Simulation summary

When orthorhombic Ga3AsP2 (100) (space group Cmc21) (11.6 Å thick film) is calculated with vdW-DF-cx (remark: doubtful: it includes the strain energy of another functional's geometry), the surface energy is 0.87 J/m2. We ran GGA-PBEsol on CrNiTe2 (space group Imm2) and found that its calculated band gap is 0.00 eV. When the point defect Cl_Se in a sheet of ZrSnS2Se2 (25% Cl doping) is calculated with r2SCAN meta-GGA, the work function is 5.44 eV. When the point defect W_Mo (site 2 of 2) in hexagonal MoN (space group P63/mmc) (25% W doping) is calculated with GGA-PBE, the density of states within about 0.4 eV of the Fermi level is 0.408 states/eV per atom. We ran HSE06 hybrid DFT on tetragonal ZrSiS (space group P4/nmm) and found that its calculated gap between filled and empty levels is 0.000 eV. When the point defect S_Se (site 1 of 2) in γ-InSe (space group R3m) (1 of 14 replaced) is calculated with LAK, the calculated widest gap near the Fermi level is 1.089 eV and the calculated gap between filled and empty levels is 1.089 eV. As measured, undoped InSe (R3m) has a band gap of 1.26 eV (300 K, Photoluminescence). We ran PBE+rVV10L on trigonal CdHgTe2 (11-20) (space group P3m1) (11.7 Å thick film) and found that its ionization energy is 5.19 eV. We ran PW91 on the point defect Sr_Ca^× in trigonal Sr2CaF6 (space group P-3m1) (supercell size: 36 atoms, reference: pure elements) (remark: doubtful: it includes the strain energy of another functional's geometry) and found that its formation energy is 0.30 eV. We ran HSE06 hybrid DFT on a neutral Ga-on-Sc antisite in Sc3Al2GaN6 (space group R3) (24-atom cell) and found that its calculated widest gap near the Fermi level is 3.963 eV and its calculated gap between filled and empty levels is 3.963 eV. When RhPt3 (space group Pm-3m) is calculated with AM05, the calculated band gap is 0.00 eV. When monoclinic Sb4Te5Se (space group Pm) is calculated with PBE+D3 (remark: doubtful: it includes the strain energy of another functional's geometry), the formation energy is -0.39 eV/atom. When cubic Li3Pb (space group Fm-3m) is calculated with r2SCAN meta-GGA, the density of states within about 0.4 eV of the Fermi level is 0.319 states/eV per atom. When L21 Co2ZrGa (110) (6.3 Å thick film) is calculated with GGA-PBEsol, the work function is 4.22 eV. When the point defect Pt_Bi^× in cubic La3Pt3Bi4 (space group I-43d) (supercell size: 40 atoms, reference: pure elements) is calculated with optB88-vdW (remark: doubtful: it includes the strain energy of another functional's geometry), the formation energy is 0.43 eV. When a two-dimensional (2D) nanosheet of tetragonal BaSnF4 (2L) is calculated with r2SCAN+D3(BJ), the ionization energy is 5.90 eV. We ran GGA-PBE on the point defect Y_Mg (site 1 of 2) in rhombohedral MgZnO2 (space group R3m) (1 of 8 replaced) (remark: doubtful: it includes the strain energy of another functional's geometry) and found that its substitution energy is -0.56 eV.